formula & symmetry & system & functional & remark & result & experiment \\
\hline
In2GaAl2Sb5 & Imm2 & (100) surface, 6.8 Å film & DFT (LDA) & doubtful: it includes the strain energy of another functional's geometry & surface energy σ 0.62 J/m2 & - \\
(110)-oriented cubic BAs surface & F$\bar{4}$3m, No. 216 & 20.4 Å film & DFT-r2SCAN & - & ionization potential 5.25 eV & - \\
(10$\bar{1}$0)-oriented HfTi$_2$N$_3$ surface & P$\bar{3}$m1, No. 164 & 5.4 Å film & DFT-PBE & - & DOS near E$_F$ (about ±0.2 eV) 0.527 states/eV per atom & - \\
D019 Ti$_3$Ga & P6$_3$/mmc, No. 194 & substitutional W impurity at the Ti site, 1 in 18 & DFT-PBEsol & - & substitution energy 0.47 eV & - \\
LuGe$_2$NbO$_8$ & I$\bar{4}$m2, No. 119 & - & DFT-r2SCAN & - & formation enthalpy -2.53 eV atom⁻¹ & - \\
WSe2 & - & neutral W vacancy in a sheet, 36-atom cell & DFT-HSE06 & doubtful & EA 4.62 eV & - \\
ZnSe & - & (110) film, about 12 Å thick, with Te for the outermost Se & PBE+D3 & - & EA 3.52 eV & - \\
VSb2 & I4/mcm & (101) surface, 8.4 Å film & DFT (LDA) & doubtful: it includes the strain energy of another functional's geometry & surface energy σ 0.91 J/m2 & - \\
LuTaO$_4$ & Pc, No. 7 & - & DFT-PBE & - & cell volume per atom 12.2 Å³ per atom & LuTaO4 (P2/c): volume = 11.92 Å³/atom (diffraction) \\
monoclinic HfO2 & P21/c & (010) surface, 7.8 Å film & DFT-PBEsol & - & ionization potential 3.75 eV & - \\
TaGeSi & P3212 & (0001) surface, 6.6 Å film & DFT-PBE & doubtful: it includes the strain energy of another functional's geometry & surface energy σ 2.03 J/m2 & - \\
NiAl$_3$ & Cmmm, No. 65 & - & DFT-PBEsol & - & DOS near E$_F$ (about ±0.4 eV) 0.406 states/eV per atom & - \\
SiC & Cmc2$_1$, No. 36 & substitutional In impurity at the Si site (site 2 of 2), under +2% of biaxial strain in the (11-20) plane, 6.25% In & DFT-PBE & - & computed E$_{LUMO}$ − E$_{HOMO}$ 0.000 eV & - \\
ferroelectric LiNbO$_3$ & R3c, No. 161 & - & DFT-PBE & - & modulus of rigidity (Hill average) 56.01 GPa; Young's modulus (Voigt–Reuss–Hill average) 142.5 GPa; elastic stiffness c11 183.9 GPa; elastic stiffness c12 57.90 GPa; elastic stiffness c13 59.88 GPa; elastic stiffness c33 216.3 GPa & shear modulus = 68 GPa, Young's modulus = 170 GPa, C11 = 203 GPa (single crystal, constant field), C12 = 53 GPa (single crystal, constant field), C13 = 74.9 GPa (single crystal, congruent composition), C33 = 245 GPa (trigonal, single crystal, 298 K) \\
ZrOs2 & P63/mmc & Hf substituting for Zr, 1 in 12 & rev-vdW-DF2 & doubtful: it includes the strain energy of another functional's geometry & substitution energy -0.05 eV & - \\
W$_3$Ge$_2$Si$_4$ & C2/m, No. 12 & - & PET-MAD-S 1.6 (machine-learned potential) & - & lowest zone-center optical phonon frequency (negative if imaginary) 134.4 cm^-1 & - \\
AlN & F$\bar{4}$3m, No. 216 & - & DFT-PBE & - & cell volume per atom 10.6 Å³ per atom & AlN (P63mc): volume = 10.43 Å³/atom (diffraction) \\
LiGaAsI & R3m & (11-20) surface, 10.4 Å film & DFT-PBE & - & ionization potential 5.01 eV & - \\
Au$_2$CuSn$_3$ & P$\bar{3}$m1, No. 164 & - & DFT-PBEsol & - & DOS near E$_F$ (about ±0.4 eV) 0.344 states/eV per atom & - \\
AlTaO$_4$ & Pbcn, No. 60 & neutral interstitial H, 48-atom cell, from the pure elements & DFT-PBE & doubtful: it includes the strain energy of another functional's geometry & E$_f$ 1.48 eV & - \\
Sr$_2$Ca$_2$SiGe & Pmn2$_1$, No. 31 & substitutional La impurity at the Ca site (next to 1 Ge and 3 Si), 1 in 8 & SevenNet-0 (machine-learned potential) & - & substitution energy -0.13 eV & - \\
3R-WS$_2$ & R3m, No. 160 & freestanding sheet, 4 layers & SevenNet-0+D3(BJ) (machine-learned potential) & - & cleaving energy 0.53 J/m2 & - \\
Ga$_2$SeS & - & neutral S antisite on the Se site in a sheet, 48-atom cell, from the pure elements & MACE-MPA-0 (machine-learned potential) & - & E$_f$ -0.12 eV & - \\
HgZn2SeTe2 & P3m1 & neutral Hg-on-Te antisite (next to 4 Zn), 24-atom cell & DFT-PBEsol & - & mean outward displacement of first-shell atoms from the defect site 0.046 Å; maximum host-atom displacement Δr$_{max}$ 0.134 Å & - \\